Crystal  Symmetry  Case  experiment  Functional  Remark  Result
C15 NbCr2  Fd-3m  Nb 3d XPS peak, reference: niobium, in space group 229  -  r2SCAN  -  core-electron binding energy (CEBE) measured from the Fermi level 203.12 eV; ΔBE 0.82 eV; core-level binding energy shift due to initial-state effects 0.73 eV; final-state screening contribution to the chemical shift 0.09 eV
ordered WSe0.5S1.5  Pm  -  -  r2SCAN with spin–orbit coupling  The undoped crystal's own electrons and holes change the coefficient by 10 μV/K or more up to 10¹⁸ per cm³ at 900 K, and the second set's often at heavier doping and lower temperature too. Those values hang on the gap, and on giving electrons and holes the same relaxation time. r2SCAN usually makes a gap too narrow. HSE06 gives these bands a gap of 1.39 eV  number density of carriers of each sign without doping at 600 K 3.3e+15 cm⁻³; number density of carriers of each sign without doping at 900 K 1.9e+17 cm⁻³
Ca2PO3N  Pnma  -  -  r2SCAN  -  per cent change in a-axis length for a unit-cell volume change of 1 per cent 0.29; percent change in lattice parameter b per 1% change in volume 0.42; percent expansion of the c axis for 1% volume expansion 0.29
Ba3Sr3As4P2  P-62m  T/K = 600  -  r2SCAN+rVV10  -  a-axis lattice thermal conductivity 1.3 W/mK; LTC along the b-axis 1.3 W/mK; κ_ph ∥ c 1.4 W/mK
Cd2SeS  P-4m2  -  -  r2SCAN  signs depend on the cell's orientation  second-order NLO tensor element d31 22.3 pm/V
strontium bismuth gallium selenide (Sr2BiGaSe5)  Cmc2_1  T/K = 600  -  r2SCAN+rVV10  -  lattice contribution to the thermal conductivity 0.74 W/mK; isotopically pure lattice thermal conductivity 0.74 W/mK; lattice thermal conductivity κ_L for 100 nm grains 0.66 W/mK; phonon thermal diffusivity 0.49 mm²/s; C_V 1.51 MJ/(m³ K); heat-capacity-weighted anharmonic phonon linewidth as a percentage of frequency 4.8
hafnium tin oxide (HfSnO4)  I-4m2  Hf 4f7/2 XPS peak  -  HSE06  -  binding energy relative to the valence band maximum 13.27 eV
Cu4NiSi2S7  P1  -  -  r2SCAN  -  phonon free energy at 50 K 45 meV/atom; phonon free energy at 100 K 42 meV/atom; phonon free energy at 200 K 27 meV/atom; phonon free energy at 298 K 3 meV/atom; phonon free energy at 600 K -110 meV/atom; phonon free energy at 1000 K -319 meV/atom
GaSiTe3  P-31m  -  -  r2SCAN+rVV10  -  r.m.s. amplitude of thermal vibration of Ga along the c-axis at T = 298 K 0.191 Å; rms vibrational amplitude of gallium in a direction perpendicular to c at 298 K 0.124 Å; r.m.s. amplitude of thermal vibration of Si along the c-axis at T = 298 K 0.160 Å; rms vibrational amplitude of silicon in a direction perpendicular to c at 298 K 0.098 Å; r.m.s. amplitude of thermal vibration of Te along the c-axis at T = 298 K 0.161 Å; rms vibrational amplitude of tellurium in a direction perpendicular to c at 298 K 0.108 Å
rubidium lead oxide (Rb4PbO4)  P-1  -  -  r2SCAN  -  Rb root mean square displacement (1D RMSD) at 298 K 0.150 Å; Pb root mean square displacement (1D RMSD) at 298 K 0.110 Å; O root mean square displacement (1D RMSD) at 298 K 0.151 Å
Na2CaP4O12  P4/nbm  -  volume 11.83 Å³/atom (diffraction)  r2SCAN  -  volume 12.1 A^3/atom
danburite (CaSi2B2O8)  -  -  -  r2SCAN  -  phonon free energy at 50 K 109 meV/atom; phonon free energy at 100 K 108 meV/atom; phonon free energy at 200 K 103 meV/atom; phonon free energy at 298 K 93 meV/atom; phonon free energy at 600 K 36 meV/atom; phonon free energy at 1000 K -89 meV/atom